Calculated properties

We ran PBEsol on Mg2Si (space group Fm-3m) (-1.6% uniaxial strain along [111]) and found that its Voigt–Reuss–Hill shear modulus is 45.00 GPa, its E_VRH is 107.3 GPa, its energy relative to the unstrained structure is 1.932 meV/atom, its uniaxial stress σ (positive in tension) is -1.795 GPa, its Poisson's ratio (Voigt–Reuss–Hill average) is 0.193 and its longitudinal wave velocity of the polycrystalline aggregate is 7.622 km/s. In the lab, unstrained Mg2Si (Fm-3m) shows a shear modulus of 47.6 GPa (single crystal, isotropic average of measured single-crystal elastic constants), a Young's modulus of 110 GPa (resonant ultrasound) and a Poisson's ratio of 0.18.
We ran LDA on TaGaN2 (space group P3m1) and found that its calculated electronic band gap is 0.0 eV.
We ran LDA on MgLi2O2 (space group P-3m1) and found that its lowest zone-center optical phonon frequency (negative if imaginary) is 321.8 cm⁻¹.
When cubic perovskite CsCdF3 (biaxial ε∥ = +2%, (001) plane) is calculated with r2SCAN, the density is 5.410 g/cm3, the mean nearest-neighbor separation is 2.438 angstrom, the distance from fluorine to the closest atom in its first coordination shell is 2.215 angstrom, the maximum first-shell bond length around fluorine is 2.289 angstrom and the perpendicular strain ε⊥ along the (001) normal is -1.299 %. When unstrained CsCdF3 (perovskite (cubic), Pm-3m) is measured, the density is 5.639 g/cm³ (298 K, X-ray).
When epsilon-TiH2 is calculated with r2SCAN, the formation energy from the elements is -0.5 eV atom⁻¹. When TiH2 (I4/mmm) is measured, the formation enthalpy is -144 kJ/mol (the most negative of five values that differ by 15%).
We ran PBEsol on B2 RuAl (space group Pm-3m) (+0.8% biaxial strain in the (001) plane) and found that its in-plane ρ0 × λ (⊥ c) is 5.600 10⁻¹⁶ Ω m², its (ρλ)_c is 5.364 10⁻¹⁶ Ω m² and its mean in-plane stress σ∥ (positive = tensile) is 2.592 GPa.
When wurtzite CdS (at 4 gigapascals) is calculated with HSE06@PBE, the calculated electronic band gap is 2.3 eV. Experimentally, CdS (P63mc) at ambient pressure has a band gap of 2.42 eV.
When MgGeN2 (space group P3m1) (biaxial ε∥ = -1.5%, (0001) plane) is calculated with PBEsol, the mean atomic volume is 12 Å³/atom.
We ran r2SCAN on NaCl-type YS ((001) plane strained biaxially by +1.6%, remaining dimensions unchanged) and found that its phonon-induced electrical resistivity parallel to the basal plane at 300 K is 37.56 μΩ-cm, its phonon-induced electrical resistivity in the c direction at 300 K is 31.68 μΩ-cm, its electron-phonon coupling constant λ is 0.953 and its electron mean free path λ (300 K) is 2.992 nm.
We ran PBEsol on Al2PAs (space group P3m1) and found that its harmonic mean of the directional hole effective masses is 0.329 mₑ.
We ran MACE-MPA-0 (machine-learned potential) on TiCl2 (space group Fm-3m) and found that its mean atomic volume is 20 Å³/atom.
When NaAs3 (space group R-3m) is calculated with PET-OMat-S (machine-learned potential), the lowest zone-center optical phonon frequency (negative if imaginary) is -79.32 cm⁻¹.
When rhombohedral perovskite KNbO3 (uniaxial strain ε = +1% along [0001]) is calculated with PBEsol, the lowest zone-center optical phonon frequency (negative if imaginary) is 174.3 cm⁻¹, the isotropic average of the lattice thermal conductivity tensor at 300 K is 8.007 W/(m·K), the 300 K lattice thermal conductivity (LTC) transverse to the c axis is 8.183 W/(m·K), the c-axis phonon thermal conductivity κph at T = 300 K is 7.656 W/(m·K) and the average lattice thermal conductivity of the isotopically pure crystal at 300 K is 8.053 W/(m·K). As measured, unstrained KNbO3 (orthorhombic, Amm2) has a thermal conductivity of 4 W/(m K).
We ran LDA on LuNbO4 (space group I41/amd) and found that its CBM effective mass is 0.93 mₑ.
When rocksalt CaO (space group Fm-3m) is calculated with PBE+D3(BJ), the calculated electronic band gap is 3.6 eV. As measured, it has a band gap of 6.9 eV (rocksalt).
We ran PBEsol on wurtzite ZnO (space group P63mc) (biaxial ε∥ = -1%, (0001) plane) and found that its shear sound speed (polycrystalline) is 2.582 km/s and its Debye temperature from elastic constants is 382.7 K. Measurements on unstrained ZnO (P63mc) find a transverse speed of sound of 2945 m/s (single crystal, thickness shear mode). Measurements on unstrained ZnO (zincite, P63mc) find a Debye temperature of 410 K (from elastic constants).
We ran PBEsol on white tin (Sn) (biaxial ε∥ = -1.6%, (001) plane) (remark: without LO-TO splitting) and found that its highest phonon wavenumber at q = 0 (without LO–TO splitting) is 144 cm⁻¹. In experiments on Sn (β-Sn, I41/amd), the highest zone-centre phonon is 126.6 cm⁻¹ (Γ5 mode, zero-pressure value of fit to pressure data, Raman spectroscopy).
When cubic KTaO3 is calculated with GW (G₀W₀@PBE), the calculated electronic band gap is 3.3 eV. Experimentally, it has a band gap of 3.55 eV (295 K, spectroscopic ellipsometry).
When MoGeSi (space group P4/nmm) is calculated with PET-OMat-S (machine-learned potential), the Voigt–Reuss–Hill shear modulus is 132.5 GPa, the E_VRH is 314.3 GPa, the stiffness matrix element C11 is 319.3 GPa, the stiffness matrix element C12 is 117.1 GPa, the stiffness matrix element C13 is 79.18 GPa and the stiffness matrix element C33 is 315.2 GPa.
We ran PBEsol on CsCl (space group F-43m) and found that its mean atomic volume is 56 Å³/atom. In the lab, CsCl (Pm-3m) shows a volume of 35.04 Å³/atom (diffraction).
We ran PBE+D3(BJ) on 2H-SnS2 (biaxial ε∥ = +1%, (0001) plane) (remark: doubtful) and found that its perpendicular strain ε⊥ along the (0001) normal is -0.754 %.
We ran PBEsol on CaWO4 (space group I41/a) and found that its Voigt–Reuss–Hill shear modulus is 28.71 GPa, its E_VRH is 77.07 GPa, its stiffness matrix element C11 is 142.8 GPa, its stiffness matrix element C12 is 70.66 GPa and its stiffness matrix element C13 is 45.88 GPa. Experimentally, CaWO4 (I41/a) has a shear modulus of 37.4 GPa (scheelite, single crystal, 298 K, isotropic average), a Young's modulus of 96 GPa, a C11 of 141 GPa (scheelite, single crystal, 298 K), a C12 of 62.6 GPa (tetragonal, single crystal, 298 K) and a C13 of 56.2 GPa (at 300 K).
When Ca2ZnN2 (space group I4/mmm) is calculated with PBEsol, the mean atomic volume is 16 Å³/atom. Experiment gives it a volume of 16.26 Å³/atom (diffraction).
When CdPtF6 (space group R-3) is calculated with PBEsol, the calculated min. direct gap is 2.190 eV.